compound	symmetry	experiment	method	volume [Å³/atom]
Co4AlGe3	R3	-	DFT-r2SCAN	12.1
orthorhombic LiZnPO$_{4}$·H$_{2}$O	Pna2$_{1}$	LiZnPH2O5 (Pca21): volume = 10.40 Å³/atom (293 K, diffraction)	r2SCAN+rVV10	10.4
hexagonal Y$_{3}$NiAlS$_{7}$	P6$_{3}$	-	DFT-r2SCAN	20.4
orthorhombic CaMg$_{2}$Pd	Cmcm	-	DFT-r2SCAN	23.1
tetragonal SrIr$_{2}$Ge$_{2}$	I4/mmm	-	DFT-r2SCAN	19.0
orthorhombic Cs$_{2}$ZrSe$_{3}$	Cmcm	-	r2SCAN+rVV10	36.8
orthorhombic BaSeF	Cmce	-	r2SCAN+rVV10	25.2
Ru3PdGa4	P4/mmm	-	DFT-r2SCAN	13.7
tetragonal ordered ZnTe$_{0.2}$Se$_{0.8}$	I$\bar{4}$m2	-	DFT-r2SCAN	23.8
rhombohedral Bi$_{2}$SnSe$_{4}$	R$\bar{3}$m	-	r2SCAN+rVV10	28.5
NaCaYCdF8	I-4m2	-	DFT-r2SCAN	13.2
cubic ruthenium monoboride	F$\bar{4}$3m	-	DFT-r2SCAN	12.7
AuCd-type MoIr	-	volume = 14.64 Å³/atom (diffraction)	DFT-r2SCAN	14.7
monoclinic Cu$_{2}$SiTe$_{3}$	Cc	-	r2SCAN+rVV10	25.6
monoclinic HfZr$_{5}$N$_{6}$	C2/m	-	DFT-r2SCAN	12.0
monoclinic In$_{2}$AlAsS$_{3}$	Cm	-	r2SCAN+rVV10	26.1
trigonal LaCrTeO$_{6}$	P$\bar{3}$1c	-	DFT-HSE06	13.3
tetragonal Pb$_{2}$HfTiO$_{6}$	I4mm	-	DFT-r2SCAN	13.4
cubic Ta$_{8}$CN$_{7}$	Fm$\bar{3}$m	-	DFT-r2SCAN	10.7
rhombohedral Fe$_{5}$Ge$_{2}$	R$\bar{3}$m	-	DFT-r2SCAN	12.3
BaPb2As2	R-3m	-	rev-vdW-DF2	32.1
Cu6CrO8	P-1	-	DFT-r2SCAN	10.4
Cu2SnSe2S	Cmc21	-	DFT-r2SCAN	22.2
Ti3Si2	P4/mbm	-	DFT-r2SCAN	15.1
tetragonal cobalt distannide	I4/mcm	volume = 18.42 Å³/atom (diffraction)	DFT-r2SCAN	18.1
orthorhombic NiAuSn	Pnma	-	r2SCAN+rVV10	17.4
Zr6FeGa2	P-62m	-	DFT-r2SCAN	19.9
hexagonal V$_{2}$RuN	P6$_{3}$/mmc	-	DFT-r2SCAN	11.1
orthorhombic Ag$_{2}$NiCl$_{4}$	Imma	-	DFT-HSE06	23.2
rhombohedral Bi$_{3}$InS$_{6}$	R3m	-	rev-vdW-DF2	25.2
tetragonal HfZrCo$_{4}$B$_{4}$	P4/mmm	-	DFT-r2SCAN	10.1
tetragonal Sc$_{2}$AsO$_{2}$	I4/mmm	-	DFT-r2SCAN	15.2